{"compound": "CaLa2Zn3", "space_group": "P4/mmm", "method": "HSE06", "enthalpy of formation [eV/atom]": -0.30}
{"compound": "MoRu", "space_group": "Pmma", "method": "HSE06", "calculated Eg [eV]": 0.00, "observed": "Mo0.5Ru0.5 (alloy): band gap = 0 eV (a metal, no gap)"}
{"compound": "Pd3Si2", "space_group": "R-3m", "system": "+2.4% biaxial strain in the (0001) plane", "method": "r2SCAN", "perpendicular strain ε⊥ along the (0001) normal [%]": -1.891}
{"compound": "SnGeSi", "space_group": "P-3m1", "system": "+1.8% shear strain between [11-20] and [1-100]", "method": "HSE06", "E_strain [meV atom⁻¹]": 1.230, "σ_shear [GPa]": 0.847}
{"compound": "AgIn2LiSe4", "space_group": "I-4", "method": "PBEsol", "remark": "doubtful", "mean electronic dielectric constant ε∞": 7.844, "static refractive index n(0) averaged over directions": 2.801}
{"compound": "Zn2CdTe3", "space_group": "Cmc21", "method": "r2SCAN", "calculated Eg [eV]": 1.58}
{"compound": "MoSi8TaW2", "space_group": "Pmmm", "method": "LDA", "near-Fermi-level density of states (DOS, window half-width ≈ 0.4 eV) [states/eV per atom]": 0.219}
{"compound": "ZrRhAs", "space_group": "F-43m", "method": "M08-HX", "calculated minimum direct energy gap [eV]": 4.267}
{"compound": "AlAu3", "space_group": "Imm2", "method": "PBEsol", "lowest ω_opt(Γ) (< 0 if imaginary) [1/cm]": 43.71}
{"compound": "zinc-blende CSi", "system": "+1.5% shear strain between [110] and [001]", "method": "r2SCAN+D4", "remark": "without LO-TO splitting", "top zone-centre optical mode [1/cm]": 812, "observed": "unstrained CSi (3C (zinc blende), F-43m): highest zone-centre phonon = 797.5 cm⁻¹ (292 K, FTIR reflectance)"}
{"compound": "ordered SnS1.5Te0.5", "space_group": "P-3m1", "system": "+1% biaxial strain in the (0001) plane", "method": "r2SCAN+D3(BJ)", "perpendicular strain ε⊥ along the (0001) normal [%]": -0.956}
{"compound": "Pt2V", "space_group": "I4/mmm", "method": "PBEsol", "enthalpy of formation [eV/atom]": -0.44, "observed": "Pt2V (Immm): formation enthalpy = -111.6 kJ/mol (direct synthesis calorimetry at 1473 K)"}